Computed values

Calculations on Ca2H2BrI in P4mm with DFT (PBEsol) yield a static dielectric constant of 8.4.
With DFT (r2SCAN), we obtain for YSc2InN4 in I4/mmm (+1% uniaxial strain along [110]) a lattice constant a of 4.695 Å, a lattice constant c of 9.236 Å, a density of 5.705 g/cm³, a mean distance to the nearest neighbour of 2.306 Å, a shortest distance from Sc to its first shell of neighbours of 2.309 Å and a longest distance from Sc to its first shell of neighbours of 2.347 Å.
Calculations on TiAg in Pmma (+1.2% biaxial strain in the (010) plane) with DFT (PBEsol) (remark: doubtful) yield an energy relative to the unstrained cell of 2.998 meV/atom.
Calculations on KSrHf2O6 in P4/mmm with optB88-vdW+U yield a density of states within about 0.2 eV of the Fermi level of 0.554 states/eV per atom.
With PET-OMat-S (machine-learned potential), we obtain for SnGe5Se5Te in P3m1 a lowest optical phonon at the zone centre (negative if imaginary) of 29.24 cm⁻¹.
With DFT (r2SCAN), we obtain for rock-salt tantalum(IV) carbide in Fm-3m (uniaxial strain ∥ [111]: +3%) a computed band gap of 0.00 eV.
With PET-MAD-S 1.6 (machine-learned potential), we obtain for Al4GaP4As in Imm2 a formation energy of -0.66 eV/atom.
With MACE-MPA-0+D3(BJ) (machine-learned potential), we obtain for AgBa2ReO6 in Fm-3m a longitudinal speed of sound in a polycrystal of 4.323 km/s, a transverse speed of sound in a polycrystal of 1.897 km/s and an elastic Debye temperature of 256.9 K.
With DFT (r2SCAN), we obtain for Ca2MgS3 in P-3m1 a lowest optical phonon at the zone centre (negative if imaginary) of 128.1 cm⁻¹, a mean electronic relative permittivity of 4.748, a long-wavelength refractive index (mean over directions) of 2.179 and a birefringence (extraordinary less ordinary index) of 0.005.
Calculations on ordered SnS0.25Se0.75 in R-3m (uniaxial strain ∥ [1-100]: -1.2%) with hybrid DFT (HSE06) yield a computed band gap of 0.00 eV. In experiments on unstrained SnS0.25Se0.75 (alloy, Pnma), the band gap is 0.99 eV (77 K).
With DFT (PBEsol), we obtain for Nb2TaMo3 in P4mm a volume of 16.3 Å³/atom.
With r²SCAN+SOC, we obtain for AuIn2 in Fm-3m (+1% biaxial strain in the (110) plane) a density of states within about 0.2 eV of the Fermi level of 0.331 states/eV per atom, a mean Fermi velocity of 11.42 10⁵ m/s, an energy relative to the unstrained cell of 0.819 meV/atom and a mean in-plane stress, positive in tension of 0.864 GPa.